crystal	space group	method	V/N [A^3/atom]	measured
ZrF4	Ccce	r2SCAN+D3(BJ)	12	ZrF4 (P42/m): volume = 12.04 Å³/atom (293 K, diffraction)
MgAg2I4	I-42m	PET-MAD-S 1.6 (machine-learned potential)	38	-
MgCu2SiS2TeSe	Cm	optPBE-vdW	22	-
Hf2WSi2	P4/mbm	DFT-PBEsol	16	-
Bi3SbO2S4	Cm	SevenNet-0 (machine-learned potential)	24	-
Ni2AuSn2Sb2	R-3m	DFT (LDA)	20	-
Sc2Rh4Zn2B	I4/mmm	BEEF-vdW	15	-
TiNiSi2	P4/nmm	r2SCAN+rVV10	13	-
Tl3InSc4O8	Pm	DFT-r2SCAN	18	-
RbWCl6	R-3m	DFT-r2SCAN	28	-
HfZrTi2Ge2	Fmm2	DFT-PBEsol	17	-
Pd5Ni	P4/mmm	PET-OMat-S (machine-learned potential)	15	-